First-principles data

beta-GaS, under +1.12% shear between [1-100] and [11-20] | HSE06+D3 | calculated smallest direct gap: 2.810 eV | energy relative to the unstrained cell: 0.396 meV/atom | shear stress: 0.507 GPa; vs experiment: unstrained GaS (P63/mmc): smallest direct gap = 2.92 eV (modulated reflectance at room temperature)
Zn2SCl2 (space group P-3m1) | HSE06+D3 | calculated smallest direct gap: 3.305 eV
Hg3SSe2 (space group C2/c) | HSE06 | calculated smallest direct gap: 2.380 eV | hole mass (harmonic mean over directions): 0.811 m_e
AgAlS2 (space group P3m1), under biaxial strain of +1.5% in the (11-20) plane, other dimensions fixed | HLE16 | calculated smallest direct gap: 2.821 eV; vs experiment: unstrained AgAlS2 (chalcopyrite, I-42d): band gap = 3.13 eV